Experiment gives Nb (Im-3m) at ambient pressure a volume of 18.56 Å³/atom (diffraction).
Q: What does MACE-MPA-0 (machine-learned potential) give for bcc columbium (pressure: 8 GPa)?
A: The V/N is 17 Å³/atom.

Task: estimate the DFT (PBE) result for Cr2 Mo1 Si6 (No. 21) (under biaxial strain of -2.4% in the (001) plane).
Answer: V/N 12 Å³/atom

Task: estimate the PBEsol+D3 result for Be3 Cd3 S1 Se5 (No. 156) (under biaxial strain of -4.5% in the (0001) plane).
Answer: effective mass of electrons 0.11 m_0

Task: estimate the GFN1-xTB (tight binding) result for B20 CoSi (P213).
Answer: V/N 11 Å³/atom

Task: estimate the DFT (PBE) result for V3 Zn1 (No. 25) (remark: doubtful).
Answer: average electron speed at the Fermi level 2.420 10⁵ m/s

Task: estimate the PET-MAD-S 1.6 (machine-learned potential) result for HfV4C3 (P63/mmc) (-1% uniaxial strain along [0001]).
Answer: ΔE vs. the undeformed cell 1.163 meV/atom and uniaxial stress σ (positive in tension) -3.304 GPa

Measurements on Bi2O3 (P21/c) find a volume of 16.47 Å³/atom (diffraction).
Q: What does MACE-MPA-0 (machine-learned potential) give for alpha-bismuth sesquioxide (No. 14)?
A: The V/N is 17 Å³/atom.

Task: estimate the DFT-LDA result for Al1 As3 Ga2 (No. 156) (remark: without LO-TO splitting).
Answer: maximum zone-center phonon frequency (no LO-TO splitting) 372 cm⁻¹

Experiment gives MgZn2O3 (alloy, P63mc) a band gap of 3.99 eV (film, optical transmission).
Q: What does DFT (PBE) give for MgZn2O3 (Cmc21) (+2% biaxial strain in the (010) plane)?
A: The calculated electronic band gap is 1.4 eV.

Task: estimate the DFT (PBE) result for L12 Pt3Ag.
Answer: ν (Hill average) 0.365, polycrystalline longitudinal sound velocity 3.899 km/s, polycrystalline transverse sound velocity 1.799 km/s and Debye temperature from elastic constants 239.4 K

Task: estimate the MACE-MPA-0 (machine-learned potential) result for Nb2O5 (P2/m) (remark: doubtful).
Answer: energy relative to the I4/mmm phase -120.2 meV/atom

Task: estimate the DFT (PBE) result for C6 Nb1 Ta5 (No. 164).
Answer: V/N 11 Å³/atom